DFT results

Compound  Space group  System  Method  Remark  Cell volume per atom [A^3/atom]  measured
CsScCl3  P63/mmc  -  DFT (PBE)  -  30.4  volume = 28.28 Å³/atom (diffraction)
TiWO5  No. 31  -1.6% biaxial strain in the (001) plane  PET-OMat-S (machine-learned potential)  -  13.3  -
TaNb6N7  R-3  at 3 GPa  DFT (PBEsol)  -  10.4  -
HfTaSi  No. 62  -  AM05  -  17.2  -
NbMoRuCo  No. 47  +1.2% biaxial strain in the (001) plane  DFT (PBEsol)  -  14.1  -
CsCl-type RuAl  -  +1% biaxial strain in the (111) plane  CHGNet 0.3.0 (machine-learned potential)  -  13.6  unstrained RuAl (Pm-3m): volume = 13.39 Å³/atom (diffraction)
PbSiP2  No. 160  +1.6% biaxial strain in the (0001) plane  PBE+D3(BJ)  -  26.1  -
WCoCuAl  No. 99  -  EAM (force field)  doubtful: it relaxed to a cell whose proportions differ from the given one's by over 8%  13.9  -
InBNP  No. 156  -2.4% biaxial strain in the (0001) plane  SCAN  -  13.2  -
ordered Sn0.5Ge0.5  No. 166  +2% biaxial strain in the (0001) plane  DFT (PBEsol)  -  29.6  -
VMnNiSi  No. 216  at 16 GPa  DFT (PBE)  -  10.8  -
LaAgO2  No. 194  at 5 GPa  SevenNet-l3i5 (machine-learned potential)  -  18.9  -